formula, symmetry, case, functional, remark, result, experimental value
Ti3Sn, Pm-3m, +1.2% biaxial strain in the (110) plane, r2SCAN meta-GGA, -, DOS within ~0.2 eV of E_F 1.236 states/eV per atom; average v_F 1.852 10⁵ m/s; elastic strain energy 4.016 meV per atom; mean biaxial stress (tension positive) 2.904 GPa, -
GaSe, Fm-3m, -, r2SCAN+D3(BJ), -, atomic volume 20.1 Å3/atom, GaSe (P63/mmc): volume = 24.13 Å³/atom (diffraction)
Sn2ZnO2Cl2, C2/m, -, HSE06 hybrid DFT, -, calculated energy gap 3.00 eV, -
Ca2OsBiO6, R-3, "-3% biaxial strain in the (0001) plane, other dimensions held", r2SCAN meta-GGA, -, energy at which optical absorption first reaches 10 per micrometre 1.690 eV; reflectance R at λ = 589 nm 20.09 %; refractive index n (λ = 589 nm) 2.425; k (589 nm) 0.639; refractive index n (λ = 193 nm) 2.058; k (193 nm) 1.283, -
IrAlF6, R-3, -, r2SCAN meta-GGA, -, cell length a 4.869 Å; lattice constant c 13.20 Å; crystal density 6.127 g/cm^3; mean nearest-neighbor separation 1.832 Å, -
FeCo3Zn4, P4/mmm, on the lattice of FeCo3Al4, GGA-PBEsol, -, DOS within ~0.2 eV of E_F 1.115 states/eV per atom; spin polarisation in the vicinity of the Fermi level -72.16 %; max. atomic spin moment m_s 2.229 μB, -
Ba3SnBr2, Immm, -, PET-OMat-S (machine-learned potential), -, atomic volume 42.5 Å3/atom, -
indium monosulfide (InS), Pnnm, +3.38% shear strain between [010] and [100], MACE-MPA-0 (machine-learned potential), -, elastic strain energy 1.891 meV per atom; stress in shear 0.718 GPa, -
Fe5Co4Pt, P4/mmm, +1.2% uniaxial strain along [001], DFT-LDA, -, DOS within ~0.2 eV of E_F 0.846 states/eV per atom; spin polarisation in the vicinity of the Fermi level -58.70 %; max. atomic spin moment m_s 2.799 μB, -
C6H5BrN2, P-1, at 1 GPa, DFT-LDA, doubtful, CBM effective mass 5.33 m_e, -
TaIrCo4, F-43m, -1.5% biaxial strain in the (001) plane, DFT-LDA, doubtful, atomic volume 11.3 Å3/atom, -
Hf2ZrTiN4, C2/m, -1% uniaxial strain along [100], MACE-MPA-0 (machine-learned potential), -, atomic volume 11.3 Å3/atom, -
iron(III) antimonate (FeSbO4), I4_1md, on the lattice of FeBiO4, r2SCAN meta-GGA, "doubtful: a missing or small moment may come from starting with too little spin, or none", magnetic moment 0.54 Bohr magnetons per atom, -
InAl4AsPSb3, P1, -, DFT-LDA, -, calculated energy gap 0.78 eV, -
RuPtAgAl, F-43m, -, r2SCAN meta-GGA, -, magnetic moment 0.39 Bohr magnetons per atom, -
Cu2Al, I4/mmm, on the lattice of Ni2Al, r2SCAN meta-GGA, -, DOS within ~0.2 eV of E_F 0.220 states/eV per atom; average v_F 11.65 10⁵ m/s; G_Hill 55.06 GPa; modulus of elasticity (Hill average) 151.1 GPa; single-crystal elastic constant C11 270.3 GPa; single-crystal elastic constant C12 190.1 GPa, -
TiSn3S5Te3, P3m1, -, rev-vdW-DF2, -, DOS within ~0.4 eV of E_F 0.441 states/eV per atom, -
WMo2Se4Te2, P3m1, +2.4% uniaxial strain along [11-20], rev-vdW-DF2, -, calculated direct band gap 0.626 eV, -
germanium(IV) sulfide (GeS2), I-42d, -, RS-DDH, -, calculated energy gap 4.11 eV, GeS2 (phase not stated): band gap = 3.4 eV
PtI2Br, C2/c, +1% biaxial strain in the (001) plane, r2SCAN0, -, calculated energy gap 1.85 eV, -
Fe2Pd7, P-31m, -, r2SCAN meta-GGA, -, DOS within ~0.2 eV of E_F 0.642 states/eV per atom; spin polarisation in the vicinity of the Fermi level -59.38 %; max. atomic spin moment m_s 3.524 μB, -
Pt5SSe8Te, P3m1, -, r2SCAN+D3(BJ), -, atomic volume 21.0 Å3/atom, -
Sn2TiS4Se2, C2/m, -, rVV10, -, DOS within ~0.2 eV of E_F 0.231 states/eV per atom, -
Ge20H46N2O2Zn2, P-1, -, rVV10, -, min. optical phonon freq. at Γ (imag. as negative) 23.53 cm^-1, -